Computed values

orthorhombic intermetallic Y2Co5Ni5 (Pmmm), Pd atom occupying a Ni lattice site (next to 4 Co and 4 Ni), substitution level 1/10
functional: PET-OMat-S (machine-learned potential)
substitutional energy: -0.26 eV

AlB2-type titanium diboride, Rh atom occupying a Ti lattice site, substitution level 1/8
functional: HSE06
remark: doubtful: it includes the strain energy of another functional's geometry
substitutional energy: 4.17 eV

Mn2CoGa (F-43m), Bi substituting for Ga, 1 in 8
functional: r2SCAN
remark: doubtful: the run may have ended in a false, metastable or unconverged electronic or spin state
a-axis lattice constant: 5.960 Å
⟨d_NN⟩ (dopant site, 8-fold coordination): 2.689 Å
change in average atomic volume: 3.473 %

Sc2ZrO (P63/mmc), (11-20) surface, 4.7 Å film
functional: PBEsol
work function φ: 3.15 eV

C38-type manganese aluminum germanide
functional: PET-OMat-S (machine-learned potential)
atomic volume: 14.9 A^3/atom
experiment: volume = 15.15 Å³/atom (diffraction)

monoclinic ordered In0.2Al0.8P (Cm), Mg atom occupying an In lattice site, substitution level 1/5
functional: PBEsol
substitutional energy: 0.38 eV

orthorhombic W3MoS6Se2 (Imm2)
functional: HSE06+D3(BJ)
computed largest energy gap near the Fermi level: 1.230 eV
computed HOMO-LUMO gap: 1.230 eV

tetragonal intermetallic Ta2MoGa (P4/mmm)
functional: r2SCAN
density of states within about 0.4 eV of the Fermi energy: 0.529 states/eV per atom

(100)-oriented orthorhombic KPbF2Br surface (Cmcm), 11.9 Å slab
functional: HISS
conduction band minimum below the vacuum level: 1.91 eV

tetragonal Mg4AsSe2I (I-4)
functional: rSCAN
remark: doubtful: it includes the strain energy of another functional's geometry
formation enthalpy: -1.16 eV per atom

(10-10)-oriented hexagonal intermetallic MgAu2Ga surface (P63/mmc), 7.6 Å slab
functional: HSE06
computed energy gap: 0.00 eV

monoclinic Li4SeO5 (C2/c)
functional: HSE06
a-axis lattice constant: 8.701 Å
b-axis lattice constant: 5.733 Å
lattice constant c: 7.814 Å
volumetric mass density: 3.214 g/cc
mean NN distance: 1.813 Å
β (conventional cell): 98.16 °

TaMo3Se7Te (P3m1), neutral Se-on-Mo antisite (site 2 of 3), 36-atom cell
functional: r²SCAN+rVV10
average nearest-neighbor outward relaxation at the defect site: 0.156 Å
maximum atomic displacement in the host lattice: 0.213 Å

tetragonal intermetallic Sc2NbZn (P4/mmm), neutral Sc-on-Nb antisite defect, 32-site supercell
functional: r2SCAN
average nearest-neighbor outward relaxation at the defect site: 0.055 Å
maximum atomic displacement in the host lattice: 0.084 Å

PtPdAuBi (F-43m), Pb substituting for Bi, 1 in 8
functional: r2SCAN
remark: doubtful
density of states within about 0.4 eV of the Fermi energy: 0.361 states/eV per atom

rhombohedral YAgAl4Ge2 (yttrium silver aluminum germanide) (R-3m)
functional: PBEsol
atomic volume: 19.5 A^3/atom